compound; symmetry; system; functional; remark; result; expt.
orthorhombic BaMgS2; Pmmn, No. 59; (100)-oriented surface, d_slab = 12.5 Å; DFT (r2SCAN); -; IP 4.9 eV; -
hexagonal YOs3B2; P6/mmm, No. 191; neutral V_Y, 36-atom simulation cell; r2SCAN+SOC; -; near-Fermi-level density of states (DOS, window half-width ≈ 0.4 eV) 0.626 states/eV per atom; -
tetragonal NiAl2; I4/mmm, No. 139; (100)-oriented surface, d_slab = 6.0 Å; DFT (LDA); doubtful: it includes the strain energy of another functional's geometry; surface energy σ 1.7 J m-2; -
hexagonal BaPdP; P6_3/mmc, No. 194; (11-20)-oriented surface, d_slab = 6.2 Å; DFT (r2SCAN); -; work function φ 2.9 eV; -
rhombohedral BaSr2Nb2O8; R3m, No. 160; -; DFT (PBEsol); -; harmonic mean of the directional hole effective masses 2.512 m_0; -
monoclinic Sc2Mn2CoAl; C2/m, No. 12; -; mBEEF; doubtful: it includes the strain energy of another functional's geometry; alloy formation enthalpy from the R-3m parent compounds Sc2Mn3Al and Sc2Co3Al -57.60 meV atom⁻¹; -
EuFCl; P4/nmm; (100) surface, 6.0 Å film; DFT (PBEsol); -; "average nearest-neighbour interatomic distance 2.548 Å; slab thickness between the outermost nuclei 5.092 Å; minimum interatomic distance 2.298 Å"; -
cubic NbCr; Pm-3m, No. 221; neutral V_Nb, 32-atom simulation cell, Cr-rich chemical potentials; hybrid DFT (HSE06); doubtful: it includes the strain energy of another functional's geometry; formation enthalpy 6.0 eV; -
monoclinic AgGaTe2; P2_1/c, No. 14; -; PET-OMat-S (machine-learned potential); -; formation energy -0.2 eV per atom; AgGaTe2 (I-42d): formation enthalpy = -140.2 kJ/mol, or -0.3633 eV/atom
tetragonal Cu2GaAlS4; I-42m, No. 121; Zn_Cu, 6.25% Zn doping; DFT (r2SCAN); -; "cell length a 5.286 Å; c 10.66 Å; doped-site bond distance d_avg, averaged over the 4 nearest neighbours 2.329 Å; volumetric strain based on volume per atom 1.002 %"; -
tetragonal Li2CdSiTe4; I-42m, No. 121; -; DFT (LDA); -; "elastic stiffness coefficient c44 9.28 GPa; maximum phonon frequency at Γ (simulation cell) 387.1 cm⁻¹; ν_H 0.355; longitudinal sound velocity v_l (polycrystalline) 3.138 km s⁻¹; transverse acoustic velocity v_T in polycrystalline form 1.487 km s⁻¹; elastic Debye temperature θ_D 162.6 K"; -
GeSi9C2; Pmm2; -; GFN1-xTB (tight binding); -; near-Fermi-level density of states (DOS, window half-width ≈ 0.4 eV) 0.067 states/eV per atom; -
monoclinic Sn4Se3S; Cm, No. 8; -; M06-SX; -; "strong-absorption edge at α = 10 × 10⁴ cm⁻¹ 1.646 eV; reflectance at 589 nm 53.66 %; refractive index n (λ = 589 nm) 5.689; extinction coefficient at 589 nm 2.090; refractive index n (λ = 193 nm) 1.038; extinction coefficient at 193 nm 2.292"; -
orthorhombic ZnSn4; Ccce, No. 68; (001)-oriented surface, d_slab = 9.8 Å; WC; doubtful: it includes the strain energy of another functional's geometry; surface energy σ 0.6 J m-2; -
hexagonal Pd6SiSb2; P-62m, No. 189; -; MACE-MPA-0 (machine-learned potential); without LO-TO splitting; highest phonon wavenumber at q = 0 (without LO–TO splitting) 310 cm⁻¹; -
monoclinic Pd6ZnIn5; C2/m, No. 12; (010)-oriented surface, d_slab = 13.7 Å; hybrid DFT (HSE06); doubtful: the k-mesh, or the interpolation on it, may be too coarse; near-Fermi-level density of states (DOS, window half-width ≈ 0.2 eV) 0.332 states/eV per atom; -
tetragonal CaY4Rh5; P4/mmm, No. 123; (110)-oriented surface, d_slab = 7.2 Å; HSE12s; -; near-Fermi-level density of states (DOS, window half-width ≈ 0.2 eV) 0.579 states/eV per atom; -
CsNaGeF6; C2; -; DFT (PBEsol); -; "strong-absorption edge at α = 10 × 10⁴ cm⁻¹ 7.053 eV; reflectance at 589 nm 3.059 %; refractive index n (λ = 589 nm) 1.424; extinction coefficient at 589 nm 0.000; refractive index n (λ = 193 nm) 1.620; extinction coefficient at 193 nm 0.009"; -
CoNiCuAl2; P3m1; neutral Co interstitial, 30-atom cell; WC; -; near-Fermi-level density of states (DOS, window half-width ≈ 0.4 eV) 0.624 states/eV per atom; -
trigonal Rh2CoAl; P3m1, No. 156; -; DFT (PBEsol); -; bulk modulus K 221 GPa; -
hexagonal Zr5Pb3Sn; P6_3/mcm, No. 193; -; LAK; -; near-Fermi-level density of states (DOS, window half-width ≈ 0.4 eV) 0.548 states/eV per atom; -
monoclinic Co3TlInO8; Cm, No. 8; -; DFT (PBEsol); -; formation energy -1.1 eV per atom; -
A15 Ti3Ir; -; -; DFT (PBEsol); -; average volume per atom 15 Å³/atom; volume = 15.71 Å³/atom (diffraction)
monoclinic CdSnO3; P2_1/m, No. 11; (010)-oriented surface, d_slab = 6.5 Å; HSEsol; -; IP 7.2 eV; -
hexagonal InGaAlN3; P6_3mc, No. 186; Pb_In, substituted fraction x = 1/8; DFT (r2SCAN); -; "cell length a 3.269 Å; c 16.22 Å; doped-site bond distance d_avg, averaged over the 4 nearest neighbours 2.216 Å; volumetric strain based on volume per atom 0.943 %"; -
trigonal Ba3Sr2In4; P-3m1, No. 164; -; WC; -; near-Fermi-level density of states (DOS, window half-width ≈ 0.2 eV) 0.669 states/eV per atom; -
orthorhombic NbRh; Pmma, No. 51; (110)-oriented surface, d_slab = 5.1 Å; hybrid DFT (HSE06); -; calculated band gap E_g 0.0 eV; bulk NbRh (phase not stated): band gap = 0 eV (a metal, no gap)
orthorhombic Zr2Ru3PdSi3; Amm2, No. 38; neutral V_Zr, 36-atom simulation cell; HSE12s; -; near-Fermi-level density of states (DOS, window half-width ≈ 0.4 eV) 0.417 states/eV per atom; -
orthorhombic SrSnO3; Pnma, No. 62; -; DFT (PBEsol); -; formation energy -2.3 eV per atom; -
monoclinic TiS2; C2/m, No. 12; 2D form, 4-layer stack; HSE06+D3(BJ); -; calculated band gap E_g 0.6 eV; TiS2 (P-3m1): band gap = 1.0 eV (film, 1 layer, ARPES)
monoclinic Sn5SSe4; C2/m, No. 12; (100)-oriented surface, d_slab = 12.1 Å; DFT (r2SCAN); -; "average nearest-neighbour interatomic distance 2.734 Å; slab thickness between the outermost nuclei 11.83 Å; minimum interatomic distance 2.624 Å"; -
trigonal Na3Bi; P-3c1, No. 165; (0001)-oriented surface, d_slab = 14.4 Å; hybrid DFT (HSE06); -; surface energy σ 0.3 J m-2; -